- Tl2H2I3Br (space group Fmm2), +1% biaxial strain in the (001) plane: DFT (r2SCAN) volume 33 Å3/atom
- TaWS3Te (space group P3m1, No. 156), +1% strain applied along the [1-100] axis: r²SCAN+D3(BJ) volume 20 Å3/atom
- Ge3C (space group P-6m2, No. 187): DFT (r2SCAN) volume 17 Å3/atom
- ZrAl2Mn3 (space group P4/mmm): hybrid DFT (HSE06) volume 17 Å3/atom
- Ga3N2As (space group P3m1, No. 156), +1% biaxial strain parallel to (10-10): r²SCAN+rVV10+SOC volume 15 Å3/atom
- Zn4SeTe3 (space group P-4m2): DFT (r2SCAN) volume 27 Å3/atom
- CdSiF6 (space group R-3): DFT (PBEsol) volume 13 Å3/atom
- Ti2AgAl3 (space group Cmmm, No. 65), +1.5% biaxial strain parallel to (010): DFT (r2SCAN) volume 16 Å3/atom
- FeCo4Mn (space group P3m1, No. 156): DFT (PBEsol) volume 10 Å3/atom
- La4Se3SCl4 (space group Pm, No. 6), +2.4% biaxial strain parallel to (001): DFT (r2SCAN) volume 26 Å3/atom
- TaPd5 (space group Cmmm, No. 65), +2.4% biaxial strain parallel to (010): DFT (r2SCAN) volume 15 Å3/atom
- Ag2CuSn (space group Imm2, No. 44): PET-OMat-S (machine-learned potential) volume 18 Å3/atom
- La6Zn3Cd (space group Amm2): DFT (r2SCAN) volume 30 Å3/atom
- TaCo2Ga (space group Fm-3m), -2.4% biaxial strain in the (001) plane: hybrid DFT (HSE06) volume 13 Å3/atom [experiment: unstrained TaCo2Ga (Fm-3m): volume 12.99 Å³/atom (diffraction)]
- SnZn3Se3Te (space group R3m, No. 160): hybrid DFT (HSE06) volume 28 Å3/atom
- YInSe2 (space group R-3m, No. 166): DFT (r2SCAN) volume 29 Å3/atom